DFT results

At the r2SCAN level, rhombohedral ordered Cd$_{0.25}$Hg$_{0.75}$Te (No. 160) shows a mean atomic volume of 36 Å3/atom.
According to PET-OMat-S (machine-learned potential), tetragonal Co$_{4}$Pd (No. 87) has a mean atomic volume of 12 Å3/atom.
According to optB86b-vdW, trigonal PtSnZrS$_{6}$ (No. 163) (remark: doubtful: it includes the strain energy of another functional's geometry) has a formation energy of -0.8 eV/atom.
In experiments on C10H10FeN4O10 (P-1) at ambient pressure, the volume is 10.39 Å³/atom (298 K, diffraction). According to r2SCAN+rVV10, C10H10FeN4O10 (P-1) (at 1.5 GPa) has a mean atomic volume of 9 Å3/atom.
At the BLYP level, orthorhombic CoIr$_{5}$ (No. 38) (spin spiral with a rotation angle of 90°) shows a density of states within about 0.4 eV of the Fermi energy of 1.434 states/eV per atom and a maximum spin magnetic moment on a single atom of 1.558 Bohr magnetons.
According to PBEsol, orthorhombic ordered GaSb$_{0.5}$P$_{0.5}$ (No. 26) (lattice parameters set to Ga$_{2}$AsP values) (remark: doubtful: the gap is so narrow that the bands may be inverted) has a m$_{e}$* of 0.23 mₑ.
According to r2SCAN, scheelite-type ReRbO$_{4}$ has a computed minimum vertical band gap of 4.738 eV.
According to MGGAC, rhombohedral S (ε$_{biax}$ = +2.25% in the (0001) plane, all other strains zero) (remark: doubtful) has a m$_{e}$* of 1.54 mₑ.
At the r2SCAN level, CoB (Pnma) (+3% shear strain between [100] and [010]) shows a strain energy of 3.740 meV atom⁻¹ and a σ$_{shear}$ of 5.300 GPa.
According to SevenNet-l3i5+D3(BJ) (machine-learned potential), monoclinic GaCsSe$_{2}$ (No. 15) has a Hill-averaged shear modulus G$_{H}$ of 6.05 GPa, a Hill-averaged Young's modulus of 15.81 GPa, a Poisson's ratio ν$_{H}$ in the Hill approximation of 0.305, a polycrystalline longitudinal elastic wave velocity v$_{l}$ of 2.221 km/s, a polycrystalline transverse sound velocity of 1.175 km/s and a θ$_{D}$^el of 120.5 K.
At the OFR2 level, trigonal U$_{2}$SbN$_{2}$ (No. 164) shows a computed energy band gap of 0.0 eV.
According to MACE-MPA-0 (machine-learned potential), orthorhombic BiPt$_{3}$Sb$_{2}$ (No. 63) has a bulk modulus of 117 GPa.
According to TM, tetragonal Al$_{2}$Ba$_{2}$O$_{5}$ (No. 123) has a formation energy of -2.9 eV/atom.
Measurements on Ta2C (P-3m1) find a volume of 13.77 Å³/atom (293 K, diffraction). At the vdW-DF3-opt2 level, anti-CdI2-type Ta$_{2}$C shows a mean atomic volume of 14 Å3/atom.
According to r2SCAN, monoclinic Ni$_{5}$Co$_{3}$B$_{8}$ (No. 8) has a mean atomic volume of 8 Å3/atom.
According to LDA, trigonal SbAlAs$_{2}$ (No. 156) has a lowest zone-center optical phonon frequency (negative if imaginary) of 25.36 cm⁻¹.
According to HSE06, tetragonal Al$_{7}$Ni$_{3}$Pt$_{2}$Rh$_{2}$ (No. 123) has a mean atomic volume of 13 Å3/atom.
According to PBEsol, TaCo4Ti5 (P4/mmm) has a formation energy of -0.3 eV/atom.
At the vdW-DF2 level, Sr2PdCd (P4/mmm) shows a bulk modulus of 30 GPa.
At the SevenNet-l3i5 (machine-learned potential) level, Ag2Cu7 (P-31m) shows a lowest zone-center optical phonon frequency (negative if imaginary) of 63.13 cm⁻¹.
At the WC level, rhombohedral OsSrF$_{6}$ (No. 148) (lattice parameters set to BaOsF$_{6}$ values) shows a magnetic moment per atom of 0.2 μB/atom.
According to PBEsol, Nb3ZnIn2 (P4/mmm) (on the lattice of Zr3ZnIn2) has a second-order elastic constant C$_{44}$ of 60.35 GPa, a Poisson's ratio ν$_{H}$ in the Hill approximation of 0.278, a polycrystalline longitudinal elastic wave velocity v$_{l}$ of 4.142 km/s, a polycrystalline transverse sound velocity of 2.299 km/s and a θ$_{D}$^el of 280.4 K.
According to vdW-DF-C09, TiMnTe4 (P-3m1) has a magnetic moment per atom of 0.5 μB/atom.
According to optPBE-vdW, Pt2NiAl3 (P4/mmm) has a mean atomic volume of 14 Å3/atom.
When SiF4 (I-43m) is measured, the volume is 15.83 Å³/atom (diffraction). At the rVV10 level, cubic SiF$_{4}$ (No. 217) (remark: doubtful: two programs disagree under rVV10) shows a mean atomic volume of 15 Å3/atom.
According to MVS, tetragonal EuHCl (No. 129) (under uniaxial strain of -0.5% in the [110] direction) has a maximum spin magnetic moment on a single atom of 6.625 Bohr magnetons.
At the r2SCAN level, IrGe (Pnma) shows a density of states within about 0.2 eV of the Fermi energy of 0.517 states/eV per atom.
According to PBEsol, tetragonal PbBa$_{4}$Br$_{10}$ (No. 87) has a computed minimum vertical band gap of 3.690 eV.
At the r2SCAN level, cubic GaRh (No. 198) (-2% isotropic strain within the (001) plane) shows a strain energy of 11.27 meV atom⁻¹ and an avg. in-plane stress (+ = tension) of -6.462 GPa.
According to TPSS, trigonal AgCo$_{4}$Ir (No. 156) has a magnetic moment per atom of 1.2 μB/atom.
At the r2SCAN+D3(BJ) level, triclinic Na$_{2}$H$_{16}$SO$_{12}$ (No. 2) (ε$_{biax}$ = +2.25% in the (001) plane, all other strains zero) (remark: doubtful: the cell isn't fully relaxed) shows a computed energy band gap of 5.7 eV.
At the r2SCAN level, TiMoNi2Al4 (Pmm2) shows a mean atomic volume of 14 Å3/atom.